Within strained cells' stresses (r2SCAN+rVV10), ordered Cs1.5Na0.5S (P21/m) (temperature: 600, bands: hse06, carriers: electrons, doping: 19) is found to have a P-wave modulus (AMSET input) of 35 GPa.

Mn2VO5 (Pnma) was studied in HSE06, on the structure from r2SCAN+U, of the electrons alone, at long wavelengths, where its index of refraction equals 2.266 and its optical birefringence equals 0.261.

Within Boltzmann equation in r2SCAN, with P's mass set to 74.9, ZnSiAsP (Cc) (temperature: 300, mass of: P, mass: 74.9) is found to have an average lattice thermal conductivity at room temperature (BTE, r2SCAN) with the atomic mass of one element changed of 24.15 W m-1 K-1, a lattice thermal conductivity along the most conductive direction at room temperature (BTE, r2SCAN, atomic mass of one element changed) of 25.05 W m-1 K-1, a κ_lat along the lowest-conductivity axis (T = 300 K, BTE, r²SCAN, mass of one atomic species changed) of 23.62 W m-1 K-1, a ratio of κph along the most conductive direction to that along the least conductive at room temperature with one element assigned a different mass (Boltzmann transport, r²SCAN meta-GGA) of 1.06, a direction-averaged κL at room temperature without isotope scattering (r2SCAN phonon BTE, modified atomic mass for one element) of 25.09 W m-1 K-1 and an average frequency-normalised phonon broadening at room temperature from Boltzmann transport in r2SCAN with a modified mass for one element of 0.47 %.

Within DD-r2SCANH with spin-orbit coupling, pyrite-type RuS2 is found to have a computed energy gap of 1.3 eV. As measured, RuS2 (Pa-3) has a band gap of 1.4 eV.

The (010) surface plane of Ba4In6O13 (Iba2) was studied in r²SCAN, where its surface energy equals 1.1 J m⁻².

K2AsS3 (P21/c) was studied in HSE06, where its computed min. direct gap equals 3.05 eV.

Within r²SCAN, Ti2ZnAl (P4/mmm) is found to have a magnetization M of 0.0 μB per atom.

Within r2SCAN+rVV10, the (0001) surface plane of C40 TaSi2 is found to have an electron work function of 4.3 eV. Experiment gives TaSi2 (P6422) a work function of 4.75 eV.